DFT results

rhombohedral ordered Cd0.5Zn0.5S in #160, ε_biax = -3% in the (0001) plane | HSE06@PBE | calculated min. direct gap 2.183 eV
trigonal ordered Mg0.375Zn0.625O in #156, +3% shear, axes [11-20] and [0001] | HSE06@PBE | calculated min. direct gap 3.134 eV
AlTaO4 in Cmc21, on the lattice of ScTaO4 | DFT (r2SCAN) | calculated min. direct gap 4.027 eV
Mo2S2SeTe in P3m1 | PBE+D3(BJ) | calculated min. direct gap 0.509 eV
trigonal ordered AlSe0.75S0.25 in #156, ε_biax = -1.5% in the (0001) plane | hybrid DFT (HSE06) | calculated min. direct gap 3.166 eV
hexagonal Cs2Zn3N2S in #191 | HSE06@PBE | calculated min. direct gap 1.011 eV
3R-indium monoselenide | DFT (LDA) | calculated min. direct gap 0.195 eV; vs measured: smallest direct gap 1.35 eV (rhombohedral)
orthorhombic cesium lead tin iodide CsPbSnI5 in #69 | HSE06@PBE | calculated min. direct gap 2.580 eV
trigonal Li2SbOF5 in #144, ε_biax = +0.8% in the (0001) plane | DFT-PBE | calculated min. direct gap 2.572 eV
monoclinic indium gallium aluminum arsenide InGa2AlAs4 in #8 | DFT-PBE (remark: doubtful: the gap is so narrow that the bands may be crossed or inverted) | calculated min. direct gap 0.112 eV
trigonal ordered Na1.5Li1.5P in #156 | GW (G0W0@PBEsol) | calculated min. direct gap 1.741 eV
monoclinic WMo3S5Se3 in #8, ε_biax = +1.5% in the (100) plane | HSE06@PBE | calculated min. direct gap 1.921 eV
tetragonal potassium tantalum niobium oxide K2TaNbO6 in #123, ε_biax = -0.5% in the (110) plane | DFT-PBEsol | calculated min. direct gap 1.961 eV
Au8O3S in P-42m, -0.8% biaxial strain in the (001) plane | HSE06@PBE | calculated min. direct gap 1.420 eV
orthorhombic hafnium zirconium titanium oxide HfZr2TiO8 in #65, ε_biax = -1% in the (001) plane | mBJ | calculated min. direct gap 3.562 eV
trigonal magnesium zinc sulfide MgZn5S6 in #156 | DFT-PBE | calculated min. direct gap 2.414 eV
tetragonal tantalum nitride in #109, ε_biax = -1% in the (110) plane | PBEsol0 (remark: doubtful: the step to a band edge, which was taken from another method's bands, may not hold here) | calculated min. direct gap 2.077 eV
germanium selenide, two-dimensional crystal, under an in-plane biaxial strain of +1% | DFT (LDA) | calculated min. direct gap 2.435 eV
AlBN2 in Pmm2 | PBE0@PBE | calculated min. direct gap 4.542 eV
rhombohedral cadmium zinc indium oxide CdZn2In2O6 in #160, ε_biax = +1.6% in the (11-20) plane | DFT-PBE | calculated min. direct gap 0.310 eV
tetragonal CsPb2Cl5 in #140, at a pressure of 1 GPa | DFT-PBE | calculated min. direct gap 3.905 eV
orthorhombic TaSbO5 in #63, at a pressure of 3 GPa | HSE06@PBE | calculated min. direct gap 3.229 eV
hexagonal cadmium telluride | DFT (r2SCAN) | calculated min. direct gap 1.202 eV; vs measured: CdTe (P63mc): band gap 1.47 eV (film, UV-Vis absorption)
K5CuS3 in P-62m, on the lattice of K5NaS3 | PBE+D3(BJ) | calculated min. direct gap 0.609 eV